* NbTaNa2O6 (P4/m): PBEsol (remark: doubtful: the cell and its end members may not have kept one structure) energy relative to the composition-weighted average of NaTaO3 and NaNbO3 in their P4/mbm forms 0.350 meV atom⁻¹
* Al2AsSb(11-20) slab (R3m), 6.3 Å thick film: HSE06@PBE ionisation energy 5.39 eV
* Mg2CdO3 (P-3m1): PBE computed Eg 1.95 eV
* ZrSi2 (Cmcm), (001) surface, 9.1 Å film: r2SCAN electronic density of states near the Fermi level (within about 0.2 eV) 0.361 states/eV per atom
* ReNaO4 (C2/c), neutral Va_Na center, 24-atom supercell, referenced to the pure elements: r2SCAN E_form 6.29 eV
* CoLaTe (F-43m): SevenNet-0 (machine-learned potential) atomic volume 23.4 Å³/atom
* I-Cu2WS4 (I-42m), sheet, 3 layers: LDA ionisation energy 5.78 eV
* CsCl-type ScMg(110) slab, 10.1 Å thick film: LDA surface energy γ 1.15 J/m^2
* WMoN2 (Pmm2), Sn substituting for Mo, 1 in 8: PBEsol a 2.863 angstrom, cell length b 2.893 angstrom, lattice parameter c 4.958 angstrom, ⟨dNN⟩ (dopant site, 6-fold coordination) 2.337 angstrom, relative change in volume per atom 2.478 %
* ZnMgO2 (Pmc2_1), neutral Va_Mg center, 32-atom supercell, referenced to the pure elements: MACE-MPA-0+D3(BJ) (machine-learned potential) E_form 7.16 eV
* HfSe2(001) slab (P2_1/c), 6.6 Å thick film: HSE06@PBE computed Eg 2.27 eV; vs measured: bulk HfSe2 (P-3m1): band gap 1.24 eV (300 K, transmittance and thermoreflectance)
* Hg2CdS3(11-20) slab (P3m1), 4.2 Å thick film: PBE (remark: doubtful: it includes the strain energy of another functional's geometry) surface energy γ 0.16 J/m^2
* InScO3(11-20) slab (R-3), 10.7 Å thick film: PBEsol (remark: doubtful: it includes the strain energy of another functional's geometry) surface energy γ 1.55 J/m^2
* FeN, (110) film, about 9 Å thick: r2SCAN electronic density of states near the Fermi level (within about 0.2 eV) 0.594 states/eV per atom
* orthorhombic tridymite (SiO2) (C222_1), (110) surface plane, 8.8 Å thick film: HSE06@PBE computed direct band gap 4.517 eV; vs measured: bulk SiO2 (P42/mnm): optical gap 8.75 eV (single crystal, 290 K, optical absorption threshold)
* ZnMg, (100) film, ~8 Å slab cut parallel to {11-20} of the hexagonal parent structure, with Cd occupying the outermost Mg sites: PBE average nearest-neighbour interatomic distance 2.761 angstrom, thickness d from the bottommost to the topmost atom 6.128 angstrom, distance from a substituent to the closest unsubstituted atom of the slab 2.783 angstrom
* TiZr2Si3O12 (P2): MACE-MPA-0+D3(BJ) (machine-learned potential) atomic volume 15.8 Å³/atom
* WMo3S6Se2 (P-6m2), neutral Mo vacancy (site 1 of 2), 36-atom cell, from the pure elements: MACE-MPA-0+D3(BJ) (machine-learned potential) E_form 5.27 eV
* Mo3W4(110) slab (I4/mmm), 4.4 Å thick film: r2SCAN average nearest-neighbour interatomic distance 2.573 angstrom, slab thickness between the outermost nuclei 2.100 angstrom, shortest nearest-neighbor distance 2.570 angstrom
* Zn10S6Te3Se (P1): PET-OMat-S+D3(BJ) (machine-learned potential) atomic volume 22.1 Å³/atom
* hexagonal InN(10-10) slab, 6.2 Å thick film: rSCAN CBM depth below vacuum 4.66 eV; vs measured: InN (P63mc): electron affinity 5.8 eV (approximate value)
* Li3NaC2O6 (C2/m): PBEsol ΔHf -1.82 eV per atom
* MoIn (Pm-3m): LDA B0 179 GPa
* ZnK4P2(11-20) slab (R-3m), 5.6 Å thick film: PET-OMat-S (machine-learned potential) surface energy γ 0.22 J/m^2
* S-Al2CuMg, neutral Al_i center, 32-atom supercell, referenced to the pure elements: r²SCAN+rVV10 (remark: doubtful: it includes the strain energy of another functional's geometry) E_form 1.97 eV
* CoPtSi4 (R-3m), Ni substituting for Co, 1 in 4: MACE-MPA-0 (machine-learned potential) substitution energy E_sub 0.51 eV
* NaAsF6(001) slab (Fm-3m), 8.1 Å thick film: PBEsol CBM depth below vacuum 4.56 eV
* In2ScYN4 (C2/m): PBE shortest nearest-neighbor distance 2.301 angstrom
* HfCoNiSi2 (P4/nmm), (100) surface, 7.4 Å film: PBEsol computed Eg 0.00 eV
* Ga2CaP2 (P6_3/mmc), neutral Va_Ca center, 30-atom supercell, referenced to the pure elements: PBE+D3 E_form 3.68 eV
* In2SeS (Pmn21): PET-OMat-S (machine-learned potential) Voigt–Reuss–Hill shear modulus 13.16 GPa, Young's modulus E in the Hill approximation 31.56 GPa, Poisson's ratio (Voigt–Reuss–Hill average) 0.199, polycrystalline P-wave velocity 2.627 km s⁻¹, transverse acoustic velocity vT in polycrystalline form 1.610 km s⁻¹, θD from elastic constants 174.6 K
* fcc Ag, Zn_Ag center, 1 in every 27 substituted: PBE (remark: doubtful) substitution energy E_sub -0.03 eV